r²SCAN run on intermetallic TiFeCoAl in F-43m finished: volume = 12.0 Å³/atom
DFT-LDA run on Au3BiSe4 in I-42m finished: volume = 26.5 Å³/atom
HSE run on sodium thorium phosphide Na2ThP2 in P-3m1 finished: volume = 24.4 Å³/atom
DFT-LDA run on Cu3ZnTe4 in P-43m finished: volume = 21.8 Å³/atom
PET-OMAD-S (machine-learned potential) run on Ge4SSe2Te in P2/m, at 1.5 GPa finished: volume = 21.5 Å³/atom
r2SCAN+D3(BJ) run on C6H4F4I2N2 in P-1 finished: volume = 14.5 Å³/atom; vs observed: volume 15.10 Å³/atom (180 K, diffraction)
GGA-PBEsol run on intermetallic YRh2GaPb in P4/nmm finished: volume = 19.6 Å³/atom
GGA-PBEsol run on Sc2Ti2PSb in I4mm finished: volume = 18.2 Å³/atom
optPBE-vdW run on C6H9BF3NO in P21/c (remark: doubtful: the cell isn't fully relaxed) finished: volume = 9.2 Å³/atom; vs observed: volume 9.22 Å³/atom (98 K, diffraction)
r2SCAN+D3(BJ) run on stibnite (Sb2S3), uniaxial [001] strain of +0.75% finished: volume = 24.6 Å³/atom; vs observed: unstrained Sb2S3 (Pnma): volume 24.25 Å³/atom (173 K, diffraction)
GGA-PBEsol run on intermetallic GdLi2Au3 in P4/mmm finished: volume = 17.5 Å³/atom
LAK run on beryllium manganese sulfide BeMnS2 in I-42d, 4.5 GPa finished: volume = 17.2 Å³/atom